DFT results

Within LDA (VWN), rhombohedral ScSbSe$_{2}$Te in R3m, rhombohedral is found to have an effective mass of electrons of 1.30 m_0.
Within GGA-PBE, monoclinic In$_{6}$As$_{5}$Sb in Pm, monoclinic (+3% shear strain between [010] and [100]) is found to have a strain energy E$_{s}$ of 2.151 meV atom⁻¹ and a shearing stress of 0.760 GPa.
As measured, MgZnO2 (alloy, P63mc) has a band gap of 4.5 eV (film). Within GW (G₀W₀@LDA), hexagonal magnesium zinc oxide MgZnO$_{2}$ in P$\bar{6}$m2, hexagonal is found to have a calculated lowest direct band-gap energy E$_{dir}$ of 4.123 eV.
orthorhombic In$_{6}$P$_{5}$As in C222, orthorhombic (+3% biaxial strain in the (001) plane) was studied in GGA-PBEsol, where its longest center-to-vertex distance in the In coordination polyhedron equals 2.635 angstrom and its perpendicular strain ε$_{⊥}$ along the (001) normal equals -3.470 %.
A sheet of HfZrSe4 (-3% uniaxial strain along a shortest lattice vector) was studied in GGA-PBE, where its valence band maximum below the vacuum level equals 5.3 eV.
Ru2CoPtSi8 in P4mm was studied in MACE-MPA-0 (machine-learned potential), where its incompressibility equals 166 GPa.
tetragonal ruthenium nitride Ru$_{2}$N in I4$_{1}$/amd, tetragonal was studied in rev-vdW-DF2 (remark: doubtful: it includes the strain energy of another functional's geometry), where its heat of formation equals 0.4 eV atom⁻¹.
Within DFT-LDA, monoclinic yttrium indium aluminum nitride YIn$_{2}$AlN$_{4}$ in P2/m, monoclinic is found to have a lowest zone-center optical phonon frequency (negative if imaginary) of -98.06 cm^-1.